Formula; Space group; Case; Method; Result; observed
tetragonal intermetallic Cs2Pt; P42/mnm; -; GGA-PBE; formation energy 0.02 eV per atom; -
tetragonal LiFeO2 (lithium iron oxide); I-42d; -; GGA-PBE; formation energy -1.66 eV per atom; LiFeO2 (cubic, Fm-3m): formation enthalpy = -769 kJ/mol (298 K)
orthorhombic Cs2Ca2BrCl5; Amm2; -; r²SCAN+rVV10; volume 30.8 Å³ per atom; -
CsMnHfSbTe2; Cmcm; -; HSE06; theoretical band gap 0.31 eV; -
Ba5Mn2Te2F10; R-3m; -; r²SCAN; volume 22.7 Å³ per atom; -
rhombohedral Ag6V2O7 (silver vanadium oxide); R-3; -; r²SCAN; volume 15.4 Å³ per atom; -
rhombohedral Ce3O5F2; R-3m; spin polarization neglected; r²SCAN; "density 6.93 g/cm³; cohesive energy 6.55 eV/atom"; -
cubic Tl4WO5 (thallium tungsten oxide); F-43m; -; r²SCAN; volume 29.6 Å³ per atom; -
tetragonal intermetallic MnPt; P4/mmm; -; PBE with spin-orbit coupling, self-consistent; "self-consistent anisotropy constant K in PBE 0.32 MJ/m³; self-consistent anisotropy energy per magnetic atom in PBE 0.059 meV"; -
monoclinic KBaNbSe4 (potassium barium niobium selenide); P21/m; -; GGA-PBE; "density 3.98 g/cm³; energy above competing phases -28 meV/atom; cohesive energy 4.20 eV/atom"; -
triclinic Na3CoO4 (sodium cobalt oxide); P-1; -; r²SCAN; "density 3.68 g/cm³; energy above competing phases 37 meV/atom; cohesive energy 3.79 eV/atom"; -
PtO2; Pa-3; -; a learned potential, harmonic, on a structure that the potential relaxed and DFT didn't; "lowest optical phonon at Γ (negative if imaginary) by a learned potential 178 cm⁻¹; highest phonon at Γ without the LO shift by a learned potential 739 cm⁻¹; lowest phonon among the waves that double the cell (negative if imaginary) by a learned potential 123 cm⁻¹; most imaginary phonon (negative, or 0 if there is none) by a learned potential 0 cm⁻¹; top of the phonon spectrum by a learned potential 759 cm⁻¹; mean phonon frequency by a learned potential 437 cm⁻¹"; PtO2 (α, P-3m1): highest zone-centre phonon = 560 cm⁻¹ (Eg, highest of Raman-active modes only, Raman scattering)
trigonal Li2TeCl6; P-31m; -; HSE06; theoretical band gap 3.32 eV; -
half-Heusler TiFeSb; -; spin polarization neglected; r²SCAN+rVV10; formation energy -0.23 eV per atom; -
orthorhombic CsCuHfSe3 (cesium copper hafnium selenide); Cmcm; -; HSE06; theoretical band gap 1.14 eV; band gap = 1.2 eV (powder, diffuse reflectance)
cubic Cd3MnS4 (cadmium manganese sulfide); P-43m; -; r²SCAN; volume 24.4 Å³ per atom; -
orthorhombic Ca5Ga2As6 (calcium gallium arsenide); Pbam; -; r²SCAN; volume 23.9 Å³ per atom; volume = 23.90 Å³/atom (diffraction)
orthorhombic SbSeBr; Pnma; -; HSE06+D3; "theoretical least direct gap 2.12 eV; theoretical band gap with spin-orbit coupling 1.72 eV; density 5.73 g/cm³; energy above competing phases -29 meV/atom"; band gap = 1.84 eV (SbSI type), density = 5.57 g/cm³ (298 K, X-ray)
tetragonal YZrSb (yttrium zirconium antimonide); I4/mmm; (001) surface; r²SCAN; work function 2.41 eV; -
rhombohedral MgAl2O4 (magnesium aluminum oxide); R3m; -; r²SCAN; volume 9.4 Å³ per atom; MgAl2O4 (Fd-3m): volume = 9.87 Å³/atom (diffraction)
monoclinic Na4P2O7; Cm; -; r²SCAN; volume 13.0 Å³ per atom; Na4P2O7 (P212121): volume = 13.09 Å³/atom (diffraction)
tetragonal KAlF4 (potassium aluminum fluoride); P4/mmm; -; r²SCAN, harmonic; "lowest optical phonon at Γ (negative if imaginary) by r2SCAN -78 cm⁻¹; highest phonon at Γ without the LO shift by r2SCAN 707 cm⁻¹; lowest phonon among the waves that double the cell (negative if imaginary) by r2SCAN -105 cm⁻¹; most imaginary phonon (negative, or 0 if there is none) by r2SCAN -105 cm⁻¹; top of the phonon spectrum by r2SCAN 793 cm⁻¹"; -
CaMgSi; Pnma; -; r²SCAN; formation energy -0.51 eV per atom; -
monoclinic FeOsO4 (iron osmium oxide); P2/c; -; r²SCAN; "density 8.24 g/cm³; cohesive energy 5.38 eV/atom; states at Fermi level 0.03 per eV per atom"; -
Gd2MoO6; Ccce; -; r²SCAN+rVV10; "density 7.09 g/cm³; cohesive energy 6.71 eV/atom"; -
Li2O; Fm-3m; -; GGA-PBE; magnetic moment 0.00 μB per atom; -
D022-TiGa3; I4/mmm; -; r²SCAN; formation energy -0.40 eV per atom; -
triclinic P4S13; P1; -; r²SCAN+D4; "lowest optical vibration at Γ 36 cm⁻¹; highest vibration at Γ, without the longitudinal shift 716 cm⁻¹"; -
cubic Ba2ReTcO6 (barium rhenium technetium oxide); Fm-3m; transition: Curie; r²SCAN linear response, Monte Carlo; Curie temperature by linear response 1021 K; -
NH4CdCl3-type RbPbI3; -; -; r²SCAN+rVV10; "shear modulus 8 GPa; Young's modulus 20 GPa"; -
B2 TiCo; -; spin polarization neglected; r²SCAN; "shear modulus 27 GPa; Young's modulus 79 GPa"; TiCo (Pm-3m): shear modulus = 54 GPa, Young's modulus = 143 GPa
CuAl2O4 spinel; -; -; GGA-PBE; formation energy -2.23 eV per atom; formation enthalpy = -1823 kJ/mol (298 K)